Formula & Space group & Case & Method & Remark & Mean atomic volume [Å³ per atom] & experimental value \\
\hline
Y2B & R-3m & - & SOGGA & - & 23.8 & - \\
Sr$_2$MnCdO$_2$Se$_2$ & Cm & - & r²SCAN & - & 22.2 & - \\
SrCaSb & I4/mmm & at 6 gigapascals & r2SCAN+rVV10 & - & 29.9 & - \\
Ca$_3$LaFe$_4$C$_4$ & I4mm & (100) in-plane biaxial strain of -1.5% & SevenNet-0 (machine-learned potential) & - & 16.2 & - \\
Al$_2$BAs$_3$ & P3m1 & - & N12 & - & 19.3 & - \\
L12 TaIr$_3$ & Pm$\bar{3}$m & - & HISS & - & 14.5 & volume = 14.67 Å³/atom (diffraction) \\
KCuH$_2$ & I$\bar{4}$2d & - & rev-vdW-DF2 & - & 13.5 & - \\
CoNiCu$_4$ & P2/m & - & PET-OMat-S (machine-learned potential) & - & 11.4 & - \\
cubic CaSiO$_3$ perovskite & - & - & LDA & - & 8.9 & CaSiO3 (P-1): volume = 13.23 Å³/atom (diffraction) \\
Sb$_3$As & R$\bar{3}$m & - & r2SCAN+rVV10 & - & 29.1 & - \\
ordered Ca$_3$In$_{0.5}$Ga$_{0.5}$O & Fm$\bar{3}$m & at 4 gigapascals & N12 & - & 20.4 & - \\
MgSn$_5$ & Cmmm & - & HSE06 & doubtful: it relaxed to a cell whose proportions differ from the given one's by over 8% & 26.1 & - \\